ordered Ge0.75Si0.25O2 in P2, monoclinic, +1.5% shear strain between [001] and [010] by PBE+D3(BJ) => calculated band gap Eg 2.13 eV
ordered In0.5GaAl0.5O3 in R3, rhombohedral, +0.5% biaxial strain in the (0001) plane by HSE06@PBE => calculated band gap Eg 3.92 eV
CPH6F, sheet by PBE0@PBE => calculated band gap Eg 6.45 eV
ordered Mg0.5Zn0.5O in R3m, rhombohedral, -1.5% biaxial strain in the (0001) plane by HSE06@PBE => calculated band gap Eg 3.38 eV; vs measured: Mg0.5Zn0.5O (alloy): band gap 4.5 eV (film)
Ag6MgCl8 in Fm-3m, cubic, -0.8% biaxial strain in the (110) plane by PBE0@PBE => calculated band gap Eg 3.37 eV
ordered Hf0.5Ti0.5O2 in Pmmn, orthorhombic by r²SCAN => calculated band gap Eg 2.71 eV; vs measured: Hf0.5Ti0.5O2 (orthorhombic, Pbcn): optical gap 3.42 eV (film, annealed, indirect allowed transition, XPS Hf:Ti 0.38:0.62, optical absorption)
beta-potassium bismuth disulfide by GGA-PBEsol => calculated band gap Eg 1.42 eV; vs measured: optical gap 1.55 eV (at room temperature, by diffuse reflectance, on a powder)
beta-Ge3N4 in P63/m by HSE06@PBE => calculated band gap Eg 3.43 eV
Nb2SrLi2O7 in I4/mmm, tetragonal, +1% biaxial strain in the (001) plane by HSE06@PBE => calculated band gap Eg 3.52 eV
BaSrZr2O6 in P4/mmm, +2.25% shear strain between [100] and [001] by PBE0@PBE => calculated band gap Eg 5.75 eV
ZrHfN in Cmmm, orthorhombic, -2.4% biaxial strain in the (100) plane, other dimensions held by GGA-PBE => calculated band gap Eg 0.00 eV
calcite-type iron(II) carbonate, -0.8% biaxial strain in the (0001) plane by GGA-PBEsol => calculated band gap Eg 0.00 eV
NiPbCl4 in C2/m, monoclinic, -4.5% biaxial strain in the (100) plane by GGA-PBE => calculated band gap Eg 1.14 eV
ordered Cd0.25Hg0.25Zn0.5S in P3m1, trigonal by PBE+D3 => calculated band gap Eg 0.79 eV
HfCaO2Se in Amm2, orthorhombic, at 10 GPa by GGA-PBE => calculated band gap Eg 1.90 eV
ordered GaSe0.5S0.5 in P3m1, trigonal by LDA => calculated band gap Eg 1.11 eV